Simulation summary

PBEsol run on beta-MgAgSb finished: average volume per atom = 21.7 A^3/atom; vs expt.: MgAgSb (I-4c2): volume = 22.27 Å³/atom (diffraction)
SCAN+rVV10 run on ordered NaZnGe₀.₅Sn₀.₅ [P6̄m2, hexagonal] finished: average volume per atom = 20.2 A^3/atom
PET-OMAD-S (machine-learned potential) run on AuInSn [P4/nmm, tetragonal] finished: average volume per atom = 22.5 A^3/atom
r²SCAN run on NbRuIrCo [Pmmm, orthorhombic], at 3 GPa finished: average volume per atom = 13.6 A^3/atom
HSE06 run on Na4Mg2Zn2SbAs3 [Fmm2] finished: average volume per atom = 23.0 A^3/atom
TM run on Co₂TaSi₂ [Fmmm, orthorhombic] finished: average volume per atom = 12.4 A^3/atom
HSE06 run on Zr₄C₃O [Cmmm, orthorhombic] finished: average volume per atom = 12.7 A^3/atom
LDA run on AgCuAl₂Te₄ [I4̄2m, tetragonal] finished: average volume per atom = 27.9 A^3/atom
PET-OMat-S (machine-learned potential) run on Mg5SSe4 [I4/mmm], +0.75% biaxial strain in the (001) plane finished: average volume per atom = 20.5 A^3/atom
r2SCAN+D3(BJ)-ATM run on RbGaH4 [F-43m], +1% biaxial strain in the (111) plane finished: average volume per atom = 17.6 A^3/atom
PBEsol run on MgC₂ [P4₂/mnm, tetragonal], (110) in-plane biaxial strain of +1.6% finished: average volume per atom = 12.9 A^3/atom
optB88-vdW run on BaO₃ [Aea2, orthorhombic], at 2.5 GPa finished: average volume per atom = 16.1 A^3/atom
sX-LDA run on NaGeO₆I [P312, trigonal], (0001) in-plane biaxial strain of -1% finished: average volume per atom = 11.4 A^3/atom
HISS run on Ba2Ga3Si [P6/mmm] finished: average volume per atom = 27.7 A^3/atom
LDA run on InAl₂P₃ [I4̄m2, tetragonal] finished: average volume per atom = 21.7 A^3/atom
rigid-ion Morse (force field) run on Sr₂MnO₃ [Immm, orthorhombic], +0.5% uniaxial strain parallel to [010] (remark: doubtful: it relaxed to a cell whose proportions differ from the given one's by over 8%) finished: average volume per atom = 15.6 A^3/atom